Simulation summary

[GGA-PBEsol] gamma-MgH2 (space group Pbcn), -1% biaxial strain parallel to (001): m_e* = 0.52 m₀
[HSE] Sn2SiGeSe8, sheet, +1.2% biaxial strain in its plane: calculated band gap = 0.76 eV
[optB88-vdW] ScInAlN3 (space group P3m1): bulk elastic modulus = 194 GPa
[GGA-PBEsol] GeSi2 (space group P3m1): calculated minimum direct band gap = 1.138 eV
[revPBE] monoclinic Pb3ZrTi2O9 (space group Pm) (remark: doubtful: it includes the strain energy of another functional's geometry): ΔE_f = -2.35 eV atom⁻¹
[GGA-PBE] WTi2ReS8 (space group P-6m2) (remark: doubtful: the average over energy may be far from the value at the Fermi level itself, and can even change the other way): density of states within about 0.4 eV of the Fermi energy = 0.366 states/eV per atom, spin polarisation of the electronic states near the Fermi level = 10.86 %
[GW (G0W0@PBEsol)] hexagonal WMoTe4 (space group P-6m2): calculated band gap = 0.88 eV
[optB88-vdW] HfTi3AlN3 (space group P-6m2): mean atomic volume = 12.1 Å3/atom
[SevenNet-l3i5 (machine-learned potential)] tetragonal Ca5OTe4 (space group I4/mmm): elastic tensor component C44 = 14.11 GPa, polycrystalline Poisson's ratio ν (Hill average) = 0.271, isotropic aggregate V_P = 3.809 km s⁻¹, polycrystalline shear wave velocity = 2.136 km s⁻¹, elastic Debye temperature θ_D = 228.3 K
[EDIP (force field)] Si (space group Ia-3): mean atomic volume = 18.7 Å3/atom; vs experimental value: volume = 18.26 Å³/atom (diffraction)
[PW91] tetragonal Hf2ZrTiO8 (space group P-42m), +1.2% biaxial strain parallel to (001) (remark: doubtful): hole eff. mass (directional harmonic avg.) = 2.381 m₀
[PET-OMAD-S+D3(BJ) (machine-learned potential)] defect chalcopyrite ZnGa2S4, -2% biaxial strain parallel to (001): strain energy = 3.798 meV atom⁻¹, average in-plane stress (σ_xx + σ_yy)/2 (tensile > 0) = -1.650 GPa
[AM05] orthorhombic Fe3NiB2 (space group Fmm2), [001], [100] shear strain component = +3.38%: density of states within about 0.2 eV of the Fermi energy = 0.739 states/eV per atom, spin polarisation of the electronic states near the Fermi level = -18.40 %, highest spin magnetic moment among all atomic sites = 1.994 Bohr magnetons
[GGA-PBEsol] Ni2AuSn (space group P42/mmc): density of states within about 0.4 eV of the Fermi energy = 0.610 states/eV per atom
[PBE+D3] rhombohedral Li2Sn2C3 (space group R3m), +1.6% (0001) biaxial strain, out-of-plane dimension fixed: density of states within about 0.2 eV of the Fermi energy = 0.346 states/eV per atom
[GGA-PBEsol] trigonal Zn4S3Se (space group P3m1), +2% [11-20] uniaxial strain, lateral dimensions fixed: hole eff. mass (directional harmonic avg.) = 0.360 m₀, strain energy = 2.620 meV atom⁻¹, applied uniaxial stress (σ > 0 for tension) = 2.308 GPa